DFT results

LDA run on Ga2Al3P3As2 (Cm) finished: volume = 21 Å³/atom
r2SCAN run on In5AlP6 (P-4m2), under an applied pressure of 6 GPa finished: volume = 23 Å³/atom
PBEsol+D3 run on gallium selenide (GaSe), 2D slab, biaxially strained in plane by +2.25% (remark: without LO-TO splitting) finished: highest zone-center phonon frequency = 310 cm-1
PBEsol run on Al4Br7 (R-3m), in the unit cell of In4Br7 finished: calculated smallest direct gap = 2.170 eV
PBEsol run on emplectite CuBiS2 finished: volume = 21 Å³/atom; vs measured: volume 21.85 Å³/atom (diffraction)
PBEsol run on Li2FeP2S6 (P312), +1.5% biaxial strain in the (0001) plane finished: strain normal to the (0001) plane = -0.822 %
PW91 run on cobalt monogermanide (CoGe) (F-43m) (remark: doubtful: it includes the strain energy of another functional's geometry) finished: energy relative to the P213 structure = 637.1 meV/atom
SCAN run on B2 AuCd finished: calculated band gap = 0.0 eV
r2SCAN+D4 run on phosphorus trioxide (P2O3) (Fd-3m) finished: calculated band gap = 4.6 eV
PBE+D3(BJ) run on WMoS2Se2 (P-6m2), -1% uniaxial strain along [1-100] (remark: doubtful) finished: static dielectric constant = 13
PBE+D3(BJ) run on Ca2CdSnCl8 (P4mm) finished: volume = 27 Å³/atom
PBEsol run on GeSi7 (Amm2) finished: volume = 20 Å³/atom